Calculated properties

compound, space group, case, experiment, method, atomic volume [Å³/atom]
F3H3Mo, R3m, external pressure of 12 GPa, -, HSE06+D3, 7.5
Lu3O, P63/mcm, +1.6% biaxial strain in the (10-10) plane, -, PET-OMat-S (machine-learned potential), 22.1
S4WZr, Cmm2, -, -, rev-vdW-DF2, 20.1
AlPt8, I4/mmm, uniaxial [001] strain of -1%, -, SevenNet-0 (machine-learned potential), 15.5
C16H11BrO, P21/c, external pressure of 1 GPa, "C16H11BrO (P21/c) at ambient pressure: volume 10.64 Å³/atom (153 K, diffraction)", r²SCAN+D3(BJ), 9.6
FeNbNi2, P4/mmm, -, -, SevenNet-0 (machine-learned potential), 13.3
BiPdRh, P4/nmm, -, -, r²SCAN+rVV10, 18.6
wurtzite CdTe, P63mc, -, CdTe (F-43m): volume 34.01 Å³/atom (diffraction), PBEsol, 34.2
Cu3Fe6Ni2Pd, P4/mmm, -0.75% (001) biaxial strain, -, r²SCAN, 11.9
LaPtAlO6, P312, -1% biaxial strain in the (10-10) plane, -, r²SCAN, 12.8
CaGaLaSi, Amm2, -, -, PBEsol, 25.1
wurtzite ZnSe, P63mc, +3% uniaxial strain along [11-20], unstrained ZnSe (P63mc): volume 22.39 Å³/atom (diffraction), PET-MAD-S 1.6 (machine-learned potential), 23.1
InS, Fm-3m, external pressure of 1.5 GPa, InS (Pnnm) at ambient pressure: volume 23.29 Å³/atom (diffraction), SCAN, 21.7
Ru4CoAu4, I4/mmm, -3.6% biaxial strain in the (100) plane, -, PET-OMat-S (machine-learned potential), 15.1
Cu6InNi, P-6m2, -, -, r²SCAN, 12.5
Cd2CuScTe4, Ama2, -, -, r²SCAN, 32.8